First-principles data

Within DFT-r2SCAN, AgCuGa2O4 (R-3m) is found to have a calculated Kane energy at the minimum direct band gap of 0.00 eV. MgNaSb (#216) was studied in DFT-r2SCAN, where its average volume per atom equals 27.8 A^3/atom. In the lab, MgNaSb (P4/nmm) shows a volume of 27.57 Å³/atom (diffraction). Within DFT-r2SCAN, L10 MnIr (P4/mmm) is found to have a formation energy per atom of -0.47 eV atom⁻¹. K2PdH2 (Fdd2) was studied in r2SCAN with spin-orbit coupling, where its r2SCAN spin splitting at the valence band maximum equals 0.000 meV, its CBM spin splitting (r2SCAN) equals 0.000 meV and its r2SCAN VBM valley splitting equals 0.000 meV. NbO₂Cl (#62) was studied in r2SCAN+D4, where its D_calc equals 3.60 g/cm^3 and its decomposition energy (negative if stable) equals 16 meV per atom. Ca₂Rb₂TeO₆ (#12) was studied in derived from HSE06 and from r2SCAN's bands fitted to HSE06's (with spin-orbit coupling), where its calculated fundamental gap including spin–orbit effects equals 4.39 eV. Within DFT-r2SCAN, NaRbP₃ (#69) is found to have a formation energy per atom of -0.48 eV atom⁻¹. Within DFT-r2SCAN, YSc3Ge4 (Pmm2) is found to have an rms electron velocity at the Fermi level of 4.96 10⁵ m/s and a maximum-to-minimum plasma frequency ratio of 2.84. Within DFT-r2SCAN, CuLuS₂ (#62) is found to have an electron DOS mass of 1.62 mₑ, a minimum directional electron effective mass of 0.30 mₑ, a m*e along the heaviest axis of 2.21 mₑ, an energy of the next band above the CBM at the same k-point, relative to the CBM of 0.25 eV, a hole density-of-states effective mass of 1.11 mₑ and a smallest principal effective mass of holes of 0.82 mₑ. BiTaO4 (Pnna) was studied in DFT-HSE06, where its average volume per atom equals 13.9 A^3/atom. Experiment gives it a volume of 13.72 Å³/atom (diffraction). ZrSiSe (#129) was studied in DFT-r2SCAN, where its D_calc equals 5.84 g/cm^3, its decomposition energy (negative if stable) equals -87 meV per atom, its cohesive energy per atom equals 5.50 eV atom⁻¹ and its density of states at the Fermi energy equals 0.08 per eV per atom. In experiments on it, the density is 5.98 g/cm³ (tetragonal, X-ray density). Within DFT-HSE06, Cs₃SbO₄ (#217) is found to have a calculated band gap Eg of 4.61 eV. Pd₂Li₂O₃ (#71) was studied in DFT-r2SCAN, where its average volume per atom equals 10.9 A^3/atom. Within DFT-r2SCAN, NbGaO₄ (#12) is found to have a formation energy per atom of -2.57 eV atom⁻¹. LaBeN2 (I-42d) was studied in DFT-r2SCAN, where its formation energy per atom equals -0.73 eV atom⁻¹. Within DFT-r2SCAN, Be₄CrC₃ (#166) is found to have a formation energy per atom of -0.15 eV atom⁻¹. Within DFT-PBEsol, ZrB₁₂ (#225) is found to have a magnetic moment per atom of 0.00 μB/atom. Ac₂BaO₄ (#122) was studied in DFT-r2SCAN, where its calculated Eg^dir equals 4.09 eV. oP10-CrB₄ was studied in PBEsol, quasi-harmonic to first order, where its orientationally averaged linear TEC α at T = 300 K (GGA-PBEsol) equals 5.2 10⁻⁶/K, its DFT-PBEsol average linear TEC in the range 300–1000 K equals 7.7 10⁻⁶/K and its mode-averaged Grüneisen parameter at 300 K calculated with the PBEsol functional equals 1.30. Within DFT-r2SCAN, MoNb₂CN₂ (#38) is found to have a magnetic moment per atom of 0.00 μB/atom. AcThP2 (R-3m) was studied in DFT-r2SCAN, where its r2SCAN resistivity of a square wire of width 8 nm at 300 K equals 42.0 μΩ cm. Within DFT-r2SCAN, Ca₂GeAsN₂ (#99) (wavelength: 633, thickness: 20) is found to have a minimum plasma frequency over polarization directions of 1.09 eV, a reflectance (633 nm) of 60 %, a localised surface plasmon Q factor (−ε1/ε2) for 633 nm light of 0.79, a color coordinate L* of 81, a redness (a*) of -1 and a color coordinate b* of 8. Within DFT-r2SCAN, CdLiNaO₂ (#156) is found to have a D_calc of 4.69 g/cm^3, a decomposition energy (negative if stable) of 20 meV per atom and a cohesive energy per atom of 3.38 eV atom⁻¹. Within DFT-r2SCAN, BeLi₂B (#11) is found to have a D_calc of 1.07 g/cm^3, a cohesive energy per atom of 3.38 eV atom⁻¹ and a density of states at the Fermi energy of 0.19 per eV per atom.